First-principles data

cubic ZrN, (111)-plane biaxial strain: -3%
functional: r2SCAN+D3(BJ)
average volume per atom: 12 Å³ per atom
measured: unstrained ZrN (Fm-3m): volume = 11.99 Å³/atom (diffraction)

tetragonal Ag1 Cu1 Ga2 Se4 (space group I4̄)
functional: PET-OMAD-S (machine-learned potential)
average volume per atom: 23 Å³ per atom

tetragonal Mg3 O4 Zn1 (space group I4/mmm)
functional: MACE-MPA-0 (machine-learned potential)
average volume per atom: 10 Å³ per atom

monoclinic Hf2 O8 Pb1 Sn1 (space group C2)
functional: rev-vdW-DF2
average volume per atom: 12 Å³ per atom

hexagonal Au1 Li1 Te1 (space group P6₃mc)
functional: PBEsol+D3(BJ)
average volume per atom: 21 Å³ per atom

monoclinic Ag1 Al2 I1 O3 (space group Cm)
functional: SevenNet-0 (machine-learned potential)
remark: doubtful: it relaxed to a cell whose proportions differ from the given one's by over 8%
average volume per atom: 17 Å³ per atom

hexagonal S1 Sc1 (space group P6̄m2)
functional: HSE06
average volume per atom: 18 Å³ per atom
measured: S1 Sc1 (Fm-3m): volume = 17.23 Å³/atom (diffraction)

tetragonal Cd2 O4 Si1 (space group I4/mmm)
functional: PBEsol
average volume per atom: 10 Å³ per atom

tetragonal Ag2 Pt1 Y3 (space group P4/mmm)
functional: BEEF-vdW
average volume per atom: 24 Å³ per atom

WRu3O8 (space group Immm)
functional: r2SCAN
average volume per atom: 11 Å³ per atom

rhombohedral Ag1 F6 Na1 (space group R3̄m), under an applied pressure of 1.5 GPa
functional: PBEsol
average volume per atom: 13 Å³ per atom

triclinic Br1 Lu1 Mo1 O4 (space group P1̄), -0.8% strain applied along the [001] axis
functional: HSE06
average volume per atom: 17 Å³ per atom

tetragonal Se2 Si1 (space group I4̄2d), under an applied pressure of 1.5 GPa
functional: r2SCAN
average volume per atom: 25 Å³ per atom
measured: Se2 Si1 (Ibam) at ambient pressure: volume = 28.25 Å³/atom (diffraction)

rhombohedral Al1 C1 O1 Y1 (space group R3̄m)
functional: PBEsol
average volume per atom: 13 Å³ per atom

trigonal Ru3 Si1 Zr2 (space group P3̄m1)
functional: r2SCAN
average volume per atom: 16 Å³ per atom

monoclinic Ba1 Cd2 Pb3 S6 (space group C2/m)
functional: PBEsol
average volume per atom: 25 Å³ per atom

hexagonal Pb1 Se1 (space group P6₃/mmc)
functional: PET-OMAD-S (machine-learned potential)
average volume per atom: 29 Å³ per atom
measured: Pb1 Se1 (Fm-3m): volume = 28.67 Å³/atom (298 K, diffraction)

ZnIn2TiO6 (space group R3)
functional: r2SCAN+D3(BJ)
average volume per atom: 11 Å³ per atom

tetragonal In1 Li2 (space group I4/mmm)
functional: OFR2
average volume per atom: 18 Å³ per atom

LaSc2S3 (space group P-3m1)
functional: PET-OMat-S (machine-learned potential)
average volume per atom: 20 Å³ per atom

triclinic As1 In3 S4 Zn1 (space group P1)
functional: HISS
average volume per atom: 26 Å³ per atom

rhombohedral Mo1 Se1 Te1 (space group R3m), (0001)-plane biaxial strain: -3%
functional: r2SCAN+rVV10
average volume per atom: 22 Å³ per atom

tetragonal Al2 B1 In1 N4 (space group P4̄2m), (001)-plane biaxial strain: +3%
functional: PBEsol
average volume per atom: 10 Å³ per atom

orthorhombic Cd3 Hg1 Te4 (space group Amm2)
functional: HSE06
average volume per atom: 37 Å³ per atom

CaF2-type NiSi₂
functional: optPBE-vdW
average volume per atom: 14 Å³ per atom
measured: volume = 13.17 Å³/atom (diffraction)

orthorhombic Mg4 O5 Zn1 (space group Immm), under an applied pressure of 8 GPa
functional: PET-OMAD-S (machine-learned potential)
average volume per atom: 9 Å³ per atom

Sb2AsBi9 (space group P1)
functional: rVV10
average volume per atom: 36 Å³ per atom

tetragonal Ba1 Ge1 Ni1 Sn2 (space group I4mm)
functional: r2SCAN
average volume per atom: 24 Å³ per atom

rhombohedral Ag1 F3 (space group R3̄c)
functional: r2SCAN
remark: doubtful
average volume per atom: 17 Å³ per atom

LaAu2Zn2 (space group I4/mmm)
functional: PBEsol
average volume per atom: 20 Å³ per atom

orthorhombic Al2 In3 P4 Sb1 (space group Imm2), +1.6% strain applied along the [100] axis
functional: r2SCAN
average volume per atom: 25 Å³ per atom

tetragonal Bi2 Mg2 Sr1 (space group I4/mmm), (001)-plane biaxial strain: -2%
functional: HSE06
average volume per atom: 30 Å³ per atom